compound; space group; case; functional; remark; result; measured
cubic Sc2GeSe4; Fd-3m; Sc monovacancy; DFT-HSE06; further charges may be stable; "trap level E_t − E_v (0/-1) 0.01 eV; trap depth E_c − E_t (0/-1) 1.23 eV; trap level E_t − E_v (-1/-3) 0.40 eV; trap depth E_c − E_t (-1/-3) 0.84 eV"; -
cubic magnesium titanium oxide Mg6TiO8; Fm-3m; Nb at the Ti position; r²SCAN with HSE06 band edges; further charges may be stable; crossing-point barrier for nonradiative multiphonon hole capture by the center in charge state 0 2.88 eV; -
SrAgW2O8; P-1; -; r²SCAN shifted to the HSE06 gap; -; α_dir(589 nm) 39 per μm; -
chalcopyrite beryllium silicon nitride; I-42d; vanadium at the Be position, optimal growth conditions for forming the defect; r²SCAN with HSE06 band edges; -; ΔE_f(q = +1) with the Fermi energy at the VBM -0.69 eV; -
hexagonal Ca-Ir-Zn compound CaIr2Zn3; P6/mmm; 193Ir Mössbauer spectroscopy; DFT-r2SCAN; -; "Ir quadrupole splitting -3.17 mm/s; electric field gradient V_zz at Ir -19.1 ×10²¹ V/m²; Ir quadrupolar asymmetry parameter η_Q 0.68"; -
orthorhombic Nb-V-Ir-Pt compound NbVIrPt; Pmmm; -; DFT-r2SCAN; -; "electric field gradient V_zz at Pt 3.95 ×10²¹ V/m²; Pt quadrupolar asymmetry parameter η_Q 0.65"; -
La2IrAuGa; P21/m; 197Au Mössbauer spectrum; DFT-r2SCAN; -; "Au quadrupole splitting 2.28 mm/s; electric field gradient V_zz at Au 21.5 ×10²¹ V/m²; Au quadrupolar asymmetry parameter η_Q 0.10"; -
orthorhombic Nb-Mn-Ga compound Nb3Mn2Ga3; Immm; -; r²SCAN + SOC; -; "m_orb(Mn) for M ∥ b 0.013 μB; μ_orb of Mn (spins ∥ a) 0.010 μB"; -
cubic Ti-Co-Ir-Zn compound TiCoIrZn; F-43m; 193Ir Mössbauer spectroscopy; DFT-r2SCAN; -; "Ir quadrupole splitting -0.27 mm/s; electric field gradient V_zz at Ir -1.75 ×10²¹ V/m²; Ir quadrupolar asymmetry parameter η_Q 0.00"; -
Cs3Y2PaSe6; C2/m; -; r²SCAN+rVV10; -; "avg. Bader charge (Cs) 0.74 e; avg. Bader charge (Y) 1.92 e; avg. Bader charge (Pa) 2.03 e; avg. Bader charge (Se) -1.35 e"; -
SnSbSe glass (atomic ratio Sn:Sb:Se = 6:59:35); -; -; r²SCAN with HSE06's shift; "a learned potential made the glass; this method failed a lab check: Tauc gap, between like materials"; calculated optical band gap E_g from the Tauc plot 0.382 eV; -
rhombohedral ordered CdTe0.25Se0.75; R3m; -; r²SCAN+rVV10; -; "√⟨u²⟩ per Cartesian component for Cd at 0 K 0.049 angstrom; √⟨u²⟩ per Cartesian component for Te at 0 K 0.045 angstrom; √⟨u²⟩ per Cartesian component for Se at 0 K 0.047 angstrom"; -
orthorhombic Fe-Pt-Cu compound FePtCu2; Pmm2; -; r²SCAN + SOC; -; "magnetic anisotropy energy density 1.02 MJ/m³; anisotropy energy E_ani 0.33 meV per magnetic atom"; -
monoclinic yttrium iridium oxide YIrO5; C2/c; -; DFT-r2SCAN; -; "electric field gradient V_zz at Ir -17.6 ×10²¹ V/m²; Ir quadrupolar asymmetry parameter η_Q 0.13; Ir quadrupolar coupling constant C_Q (absolute value) 348 MHz; highest nuclear quadrupole resonance frequency of iridium 175 MHz"; -
tetragonal Mn-Rh-Pt-Ga compound MnRhPtGa; I-4m2; -; DFT-r2SCAN; -; "electric field gradient V_zz at Pt 15.9 ×10²¹ V/m²; Pt quadrupolar asymmetry parameter η_Q 0.00"; -
interface between amorphous Ti0.9Ga0.1O1.95 and 4H-SiC; -; -; DFT-r2SCAN; a learned potential made the glass; "dielectric layer mass density 3.350 g/cm3; high-frequency dielectric constant of the insulator 4.350"; -
TiV2Mn3; P4/mmm; -; DFT-r2SCAN; -; B 49.3 GPa; -
tetragonal IrO2 (iridium oxide); P4_2/mnm; 193Ir Mössbauer spectroscopy; DFT-r2SCAN; -; "Ir quadrupole splitting -2.32 mm/s; electric field gradient V_zz at Ir -13.9 ×10²¹ V/m²; Ir quadrupolar asymmetry parameter η_Q 0.72"; -
orthorhombic Mo-Mn-Co compound MoMn5Co6; Immm; -; r²SCAN + SOC; -; "magnetic anisotropy energy density 0.11 MJ/m³; anisotropy energy E_ani 0.0089 meV per magnetic atom; magnetocrystalline anisotropy field μ₀H_A 0.15 T; dimensionless magnetic hardness (κ) 0.20; upper limit of the energy product 200 kJ/m³"; -
cubic FeAl2S4 (iron thioaluminate); Fd-3m; -; DFT-r2SCAN; -; "⟨V_Bader⟩(Fe) 13.4 Å³; ⟨V_Bader⟩(Al) 4.6 Å³; ⟨V_Bader⟩(S) 25.8 Å³"; -
ZrRuSb; F-43m; neutral Zr vacancy, Zr-rich; DFT-r2SCAN; -; unrelaxed defect formation energy 3.24 eV; -
monoclinic potassium copper sulfide KCu3S2; C2/m; r2SCAN-optimized structure; G0W0 and the Wannier-Mott model, for the lowest exciton, which may be dark or indirect; estimated for the indirect exciton, with the direct one at 1.57 eV, and with the binding by the Wannier–Mott model; calculated optical band gap 1.49 eV; band gap = 1.46 eV (powder, UV-vis absorption)
monoclinic Sc-Ir-Ga compound Sc3Ir2Ga4; C2/m; -; DFT-r2SCAN; -; "electric field gradient V_zz at Ir 28.1 ×10²¹ V/m²; Ir quadrupolar asymmetry parameter η_Q 0.26; Ir quadrupolar coupling constant C_Q (absolute value) 554 MHz; highest nuclear quadrupole resonance frequency of iridium 280 MHz"; -
tetragonal Fe2Co2NiIrAl2; P-4m2; -; r²SCAN + SOC; -; "magnetic anisotropy energy density -0.65 MJ/m³; anisotropy energy E_ani -0.079 meV per magnetic atom"; -
huntite CaMg3(CO3)4; -; at a temperature of 300 K; DFT-r2SCAN; -; "percent 4-phonon contribution to τ⁻¹ of heat-carrying phonons 19; percentage of κ_lat carried by phonon coherences 13"; -
zinc-blende GeSi; F-43m; Pt on Ge's site, in the growth that favours it most; r²SCAN with HSE06 band edges; -; energy of defect formation with the Fermi level at the gap centre 1.55 eV; -
TaMoN; P4/nmm; neutral Mo vacancy, Mo-rich; DFT-r2SCAN; ends as Ta on Mo's site beside a vacancy of Ta; change in total magnetization 0.0 μB; -
orthorhombic copper tantalum sulfide CuTaS3; Pnma; -; DFT-r2SCAN; -; electron-polaron mass m_pol 1.7 mₑ; -
cinnabar mercury telluride; -; -; r²SCAN + SOC; The undoped crystal's own electrons and holes change the coefficient by 10 μV/K or more up to 10¹⁸ per cm³ at 600 K and up to 10¹⁹ at 900 K, and the second set's often at heavier doping and lower temperature too. Those values, of which some even have their sign reversed, hang on the gap, and on giving electrons and holes the same relaxation time. r2SCAN usually makes a gap too narrow. HSE06 gives these bands a gap of 0.89 eV; electrical conductivity per relaxation time σ/τ of the undoped material at 300 K 7.3e-06 ×10¹⁸ per Ω m s; -
monoclinic GeAsSe; C2/m; p-type transport; HSE06 + SOC; -; "300 K Seebeck coefficient when doped to 1e+18 carriers per cubic centimeter 507 μV/K; 300 K Seebeck coefficient when doped to 1e+19 carriers per cubic centimeter 310 μV/K; 300 K Seebeck coefficient when doped to 1e+20 carriers per cubic centimeter 132 μV/K; 300 K Seebeck coefficient when doped to 1e+21 carriers per cubic centimeter 39 μV/K"; -
orthorhombic Nb-Co-Pd compound NbCoPd; Cmcm; -; r²SCAN + SOC; -; "magnetic anisotropy energy density 0.14 MJ/m³; anisotropy energy E_ani 0.037 meV per magnetic atom"; -
Sr2AuGa3Ge4; P-4m2; 197Au Mössbauer spectrum; DFT-r2SCAN; -; "Au quadrupole splitting -0.79 mm/s; electric field gradient V_zz at Au -7.45 ×10²¹ V/m²; Au quadrupolar asymmetry parameter η_Q 0.00"; -